1. francium gold sulfide (Fr$_{3}$AuS$_{2}$) (R$\bar{3}$c, no. 167): r²SCAN + spin-orbit coupling r2SCAN gap with the coupling 2.08 eV
2. Rb4Ga2S5 (P-1): r²SCAN + spin-orbit coupling r2SCAN gap with the coupling 3.22 eV
3. calcium palladium fluoride (CaPdF$_{6}$) (R$\bar{3}$m, no. 166): r²SCAN + spin-orbit coupling r2SCAN gap with the coupling 2.37 eV
4. ordered Ba$_{0.75}$Ca$_{0.25}$Se (P4/mmm, no. 123): r²SCAN + spin-orbit coupling r2SCAN gap with the coupling 2.13 eV
5. strontium tantalum sulfide (Sr$_{17}$Ta$_{10}$S$_{42}$) (P1, no. 1): r²SCAN + spin-orbit coupling r2SCAN gap with the coupling 2.01 eV
6. Ba$_{2}$PoO$_{5}$ (C2/c, no. 15): r²SCAN + spin-orbit coupling r2SCAN gap with the coupling 1.78 eV
7. CsHF3 (P21/c): r²SCAN + spin-orbit coupling r2SCAN gap with the coupling 2.72 eV
8. C$_{12}$H$_{8}$F$_{3}$N$_{3}$O (P$\bar{1}$, no. 2): r²SCAN + spin-orbit coupling r2SCAN gap with the coupling 2.60 eV
9. Rb$_{2}$CdPH (P2$_{1}$/m, no. 11): r²SCAN + spin-orbit coupling r2SCAN gap with the coupling 1.96 eV
10. Na$_{5}$GeAs$_{3}$ (P2$_{1}$/c, no. 14): r²SCAN + spin-orbit coupling r2SCAN gap with the coupling 0.98 eV
11. MgS (Pm-3n): r²SCAN + spin-orbit coupling r2SCAN gap with the coupling 3.57 eV
12. KY(TeO$_{3}$)$_{2}$ (Pnma, no. 62): r²SCAN + spin-orbit coupling r2SCAN gap with the coupling 3.44 eV
13. rubidium gold bromide (Rb$_{5}$AuBr$_{4}$) (I4/mmm, no. 139): r²SCAN + spin-orbit coupling r2SCAN gap with the coupling 3.16 eV
14. C$_{26}$H$_{38}$Cl$_{2}$N$_{2}$O$_{4}$Ru$_{2}$ (P$\bar{1}$, no. 2): r²SCAN + spin-orbit coupling r2SCAN gap with the coupling 2.22 eV
15. Cs$_{3}$RbCd$_{2}$Sn$_{2}$ intermetallic (Pm, no. 6): r²SCAN + spin-orbit coupling r2SCAN gap with the coupling 0.49 eV
16. BaCd$_{2}$(PO$_{4}$)$_{2}$ (R$\bar{3}$, no. 148): r²SCAN + spin-orbit coupling r2SCAN gap with the coupling 3.31 eV
17. cesium lithium gold chloride (Cs$_{2}$LiAuCl$_{6}$) (I4/mmm, no. 139): r²SCAN + spin-orbit coupling r2SCAN gap with the coupling 1.43 eV
18. Rb$_{3}$(SO$_{4}$)F (I4/mcm, no. 140): r²SCAN + spin-orbit coupling r2SCAN gap with the coupling 6.02 eV
19. Zn$_{2}$InPN$_{4}$ (Pmn2$_{1}$, no. 31): r²SCAN + spin-orbit coupling r2SCAN gap with the coupling 1.85 eV
20. tantalum(IV) oxide (I4$_{1}$/a, no. 88): r²SCAN + spin-orbit coupling r2SCAN gap with the coupling 0.67 eV [experimental value: TaO2 (P42/mnm): band gap 0.3 eV (film, spectroscopic ellipsometry)]
21. CsAs$_{4}$O$_{6}$I (P6/mmm, no. 191): r²SCAN + spin-orbit coupling r2SCAN gap with the coupling 2.96 eV
22. potassium scandium indium bromide (KScIn$_{2}$Br$_{6}$) (R$\bar{3}$, no. 148): r²SCAN + spin-orbit coupling r2SCAN gap with the coupling 2.82 eV
23. BiB2O4F (P32): r²SCAN + spin-orbit coupling r2SCAN gap with the coupling 4.06 eV [experimental value: band gap 4.43 eV (powder, 295 K, UV-Vis diffuse reflectance)]
24. Nb$_{2}$NiRuSn$_{2}$ intermetallic (I$\bar{4}$2d, no. 122): r²SCAN + spin-orbit coupling r2SCAN gap with the coupling 0.36 eV